As2La8S3Sb3 (C2/m, #12) by r²SCAN => formation energy -1.92 eV/atom
NbAu2Zn3 (P4/mmm) by MACE-MPA-0 (machine-learned potential) => formation energy -0.16 eV/atom
SbSe2 (R-3m, #166) by rVV10 => formation energy -0.12 eV/atom
La4PoTe3 (Pm-3m, #221) by HSE06 => formation energy -1.72 eV/atom
MnNiSn intermetallic (F-43m, #216) by HSE06 (remark: doubtful: it includes the strain energy of another functional's geometry) => formation energy -0.23 eV/atom
SrRhGe3 (strontium rhodium germanide) (I4mm, #107) by PET-OMat-S (machine-learned potential) => formation energy -0.58 eV/atom
AlSn4 intermetallic (Ccce, #68) by PBEsol => formation energy 0.05 eV/atom
Ti3MoC3 (titanium molybdenum carbide) (Cmcm, #63) by LDA (remark: doubtful: it includes the strain energy of another functional's geometry) => formation energy -0.73 eV/atom
wollastonite-type CaGeO3 by OFR2 (remark: doubtful: it includes the strain energy of another functional's geometry) => formation energy -2.36 eV/atom [observed: formation enthalpy -1280 kJ/mol (298 K, thermochemical tables)]
TaW4Mo4 (I4/mmm) by r²SCAN => formation energy -0.07 eV/atom
MgHf4N5 (I4/m) by r²SCAN+D3(BJ)-ATM (remark: doubtful: it includes the strain energy of another functional's geometry) => formation energy -1.88 eV/atom
Hf2Ta2C3 (hafnium tantalum carbide) (R3m, #160) by r²SCAN => formation energy -0.83 eV/atom
Zr2NbRh (P4/mmm) by PET-OMAD-S (machine-learned potential) => formation energy -0.39 eV/atom
GdLuTi4Ir4 intermetallic (Cmmm, #65) by HSE06 => formation energy -0.92 eV/atom
CaCl2I4RbV (C2, #5) by PET-OMat-S (machine-learned potential) => formation energy -1.46 eV/atom
CdO (I4/mcm) by OFR2 (remark: doubtful: it includes the strain energy of another functional's geometry) => formation energy -1.04 eV/atom [observed: CdO (Fm-3m): formation enthalpy -258.4 kJ/mol (298 K, Kubaschewski thermochemical tables)]
Ge2Pt3Si2 (C2/m, #12) by r²SCAN => formation energy -0.47 eV/atom
Ta2V4RhNi intermetallic (Pm, #6) by AM05 (remark: doubtful: it includes the strain energy of another functional's geometry) => formation energy -0.19 eV/atom
GeN4SiSn2 (Cm, #8) by PET-OMat-S (machine-learned potential) => formation energy -0.22 eV/atom
Y2AgSe (yttrium silver selenide) (Cmcm, #63) by PET-OMat-S (machine-learned potential) => formation energy -1.06 eV/atom
Ba3Pt4Sn4 (I-43m) by optB88-vdW (remark: doubtful: it includes the strain energy of another functional's geometry) => formation energy -0.79 eV/atom
Sr2CoTcO6 (strontium cobalt technetium oxide) (I4/m, #87) by r²SCAN (remark: not the ground state) => formation energy -2.26 eV/atom
Na2Li2NpO5 (Cm) by r²SCAN => formation energy -2.51 eV/atom
TiNb4Ge3 (titanium niobium germanide) (I4/mcm, #140) by PET-OMAD-S (machine-learned potential) => formation energy -0.60 eV/atom
Cs2MnBr6 (cesium manganese bromide) (Fm-3m, #225) by r²SCAN => formation energy -1.56 eV/atom
Hf4SeTe3 (C2, #5) by r²SCAN => formation energy -0.85 eV/atom
Hf2Ti2Cr3N7 (hafnium titanium chromium nitride) (R3m, #160) by MACE-MPA-0 (machine-learned potential) => formation energy -1.18 eV/atom
HfZrTaS6 (hafnium zirconium tantalum sulfide) (P312, #149) by vdW-DF-cx (remark: doubtful: it includes the strain energy of another functional's geometry) => formation energy -1.58 eV/atom
Mg2Au2Ag (P4/mbm) by r²SCAN => formation energy -0.42 eV/atom
La3Al4 intermetallic (Immm, #71) by HSE06 => formation energy -0.50 eV/atom
V2CuPtPd12 intermetallic (I4/mmm, #139) by r²SCAN => formation energy -0.18 eV/atom
RuRhFe2P4 (ruthenium rhodium iron phosphide) (Pm, #6) by PBEsol => formation energy -0.73 eV/atom